LaTaTcO6 [C2/m] was studied in r²SCAN, where its bulk modulus equals 178 GPa. CaAgBi [F-43m] was studied in r²SCAN+rVV10, where its bulk modulus equals 52 GPa. Measurements on GeO2 (rutile type, P42/mnm) find a bulk modulus of 265 GPa (K' fixed at 4, high-pressure X-ray diffraction). Within r²SCAN, GeO2 [I41/amd] is found to have a bulk modulus of 200 GPa. YPtGe [Pnma] was studied in LDA, where its bulk modulus equals 144 GPa. As measured, B2O3 (Cmc21) has a bulk modulus of 169.9 GPa (XRD equation of state). Within r²SCAN, β-boron oxide [Cmc2$_1$] is found to have a bulk modulus of 174 GPa. Within r²SCAN, Y2ScH6 [Immm] is found to have a bulk modulus of 88 GPa. Within r²SCAN, Co$_3$Ni$_4$Pd [R-3m] is found to have a bulk modulus of 207 GPa. Nb$_6$Mn$_6$BeSi$_4$B [P-62m] was studied in r²SCAN, where its bulk modulus equals 152 GPa. Within r²SCAN+U, MoPO4 [Cmcm] is found to have a bulk modulus of 117 GPa. LiOH·H$_2$O [C2/m] was studied in r²SCAN+rVV10, where its bulk modulus equals 39 GPa. tetragonal pentavanadium trisilicide was studied in r²SCAN, where its bulk modulus equals 208 GPa. Experiment gives Al2SiO5 (P-1) a bulk modulus of 189 GPa (kyanite, isothermal, Birch-Murnaghan fit with pressure derivative 2.4, poorly constrained, synchrotron powder X-ray diffraction). kyanite (Al2SiO5) [P-1] was studied in r²SCAN, where its bulk modulus equals 192 GPa. Experimentally, Mn2SiO4 (Pnma) has a bulk modulus of 128.8 GPa (ultrasonic resonance). Within r²SCAN+U+rVV10, Mn2SiO4 [Fddd] is found to have a bulk modulus of 138 GPa. CoPdZn2 [Fm-3m] was studied in GGA-PBEsol, where its bulk modulus equals 177 GPa. L12 ZrRh$_3$ was studied in r²SCAN, where its bulk modulus equals 230 GPa. Sc$_3$Pt$_3$Si$_2$ [Cmcm] was studied in r²SCAN, where its bulk modulus equals 144 GPa. Within r²SCAN, Cr5Si3 [I4/mcm] (no spin) is found to have a bulk modulus of 247 GPa. Within r²SCAN, Rh$_3$PtIn$_2$Sb$_2$ [P2/m] is found to have a bulk modulus of 143 GPa. Pt8ReO4(PO4)(SO4)6 [P-4] was studied in r²SCAN, where its bulk modulus equals 33 GPa. Cs$_2$PbSn [C2/c] was studied in r²SCAN+rVV10, where its bulk modulus equals 12 GPa. Within r²SCAN, CoRh$_3$Zn$_4$ [Im-3m] is found to have a bulk modulus of 178 GPa. Zr$_2$TaFe$_6$ [R-3m] was studied in r²SCAN, where its bulk modulus equals 151 GPa. Within r²SCAN, Ti$_2$VN$_3$ [Immm] is found to have a bulk modulus of 280 GPa. ZnInSbTe [R3m] was studied in r²SCAN+rVV10, where its bulk modulus equals 43 GPa. Sc6Ga2N [Fm-3m] was studied in r²SCAN, where its bulk modulus equals 86 GPa. Mg$_2$TiNbO$_5$N [Pbca] was studied in r²SCAN, where its bulk modulus equals 164 GPa. Ca$_5$Pm$_7$Tl$_2$Sn$_2$N$_4$ [P2/m] was studied in r²SCAN, where its bulk modulus equals 72 GPa. Within r²SCAN+U, Bi2Mn3O9 [I23] is found to have a bulk modulus of 114 GPa. In the lab, AlTi4N3 (P63/mmc) shows a bulk modulus of 216 GPa (MAX phase). AlTi$_4$N$_3$ [P6$_3$/mmc] was studied in r²SCAN, where its bulk modulus equals 213 GPa. TiMoN$_2$ [P6$_3$/mmc] was studied in r²SCAN, where its bulk modulus equals 328 GPa. Within r²SCAN, ZnP$_2$S$_6$ [I-42d] is found to have a bulk modulus of 24 GPa. NaCdInBi2 [P2/m] was studied in r²SCAN+rVV10, where its bulk modulus equals 33 GPa.